First-principles data

In3BN4 (space group R-3m); PBEsol (remark: doubtful); electron effective mass: 0.11 electron masses
rock-salt PbSe (space group Fm-3m), (001)-plane biaxial strain: +1.5%; PBEsol (remark: doubtful: the gap is so narrow that the bands may be inverted); electron effective mass: 0.11 electron masses; vs experiment: unstrained PbSe (NaCl type, Fm-3m): electron mass = 0.3 m_e (300 K, density-of-states)
ordered Ga0.5Al0.5P (space group I-42d); r2SCAN+rVV10 (remark: doubtful); electron effective mass: 0.34 electron masses
ordered Mg0.75Cd0.25Se (space group P-43m); rev-vdW-DF2; electron effective mass: 0.15 electron masses
wurtzite ZnS, (0001)-plane biaxial strain: +3%; GLLB-SC; electron effective mass: 0.20 electron masses; vs experiment: unstrained ZnS (P63mc): electron mass = 0.28 m_e (experimental value quoted from Madelung's 1992 compilation)
SrCAs2 (space group R-3m); r2SCAN (remark: doubtful); electron effective mass: 0.29 electron masses
ordered In0.5Al0.5N (space group R-3m), strained +2.25% in shear between [1-100] and [0001]; LDA; electron effective mass: 0.32 electron masses
GaAs (gallium arsenide), under 6 GPa pressure; RPBE; electron effective mass: 0.06 electron masses; vs experiment: GaAs (F-43m) at ambient pressure: electron mass = 0.0665 m_e (bulk)
SrS (strontium sulfide) (space group Fm-3m), using the CaS cell parameters; PBE; electron effective mass: 0.35 electron masses
rock-salt NaCl (space group Fm-3m); AM05; electron effective mass: 0.40 electron masses
HfNiGe (hafnium nickel germanide) (space group F-43m), (001)-plane biaxial strain: -1.2%; PBEsol (remark: doubtful); electron effective mass: 0.62 electron masses
antifluorite Rb2Se; PBE; electron effective mass: 0.32 electron masses
KICl2 (space group R-3m); TPSS; electron effective mass: 1.12 electron masses
GaP (gallium phosphide), under 2 GPa pressure; PBEsol; electron effective mass: 0.31 electron masses; vs experiment: GaP (F-43m): electron mass = 0.25 m_e (n-type, cyclotron mass, B along [100], pulsed-field cyclotron resonance)
T2-Al2MgC2, +1% axial strain in the [11-20] direction; PBEsol+D3(BJ); electron effective mass: 0.36 electron masses
β-SiC, strained +1.8% in shear between [001] and [110]; r2SCAN (remark: doubtful); electron effective mass: 0.29 electron masses; vs experiment: unstrained SiC (3C, F-43m): electron mass = 0.32 m_e (conductivity)
HgF2 (mercury fluoride) (space group Fm-3m), under 1.5 GPa pressure; PBE+SOC; electron effective mass: 0.28 electron masses
YScAlN3 (space group P3m1); r2SCAN; electron effective mass: 0.31 electron masses
ordered Al0.25In0.75N (space group P-43m); MS2; electron effective mass: 0.07 electron masses
ceria (CeO2) (space group Fm-3m), (001)-plane biaxial strain: -0.75%; MS2 (remark: doubtful); electron effective mass: 3.11 electron masses
cubic BAs (space group F-43m); WC; electron effective mass: 0.29 electron masses
B2NP (space group P3m1); PBEsol (remark: doubtful: the gap is so narrow that the bands may be inverted); electron effective mass: 0.40 electron masses
β-cristobalite-like CO2; LDA; electron effective mass: 0.87 electron masses
RbLiO (rubidium lithium oxide) (space group P4/nmm); PBEsol (remark: doubtful); electron effective mass: 0.40 electron masses